DFT (PBE) predicts that Ba2ZrTiO6 (space group Fm-3m) (at 20 GPa) (remark: doubtful) has a static dielectric constant of 48.
DFT (PBE) predicts that AlBN2 (space group Cm) (-0.5% biaxial strain in the (001) plane) has a static dielectric constant of 11.
r2SCAN meta-GGA gives ordered Mg0.5Zn0.5O (space group R-3m) (-1% uniaxial strain along [0001]) a static dielectric constant of 15.
DFT (PBEsol) gives ordered Ge0.5Si0.5O2 (space group Cmmm) (-1% uniaxial strain along [100]) a static dielectric constant of 12.
DFT (PBEsol) gives InZnScO4 (space group R3m) (+2% biaxial strain in the (0001) plane) a static dielectric constant of 14.
DFT (PBE) gives beta-GaN (+1.5% uniaxial strain along [001]) a static dielectric constant of 11. In the lab, unstrained GaN (zincblende, F-43m) shows a static permittivity of 9.3.
PBE+D3(BJ) predicts that ordered W0.25Mo0.75S1.25Se0.75 (space group Pm) has a static dielectric constant of 13.
PBE+D3(BJ) gives 2H-SnS2 (-2.4% uniaxial strain along [1-100]) a static dielectric constant of 15. Measurements on unstrained SnS2 (P-3m1) find a static permittivity of 17.8 (in the basal plane).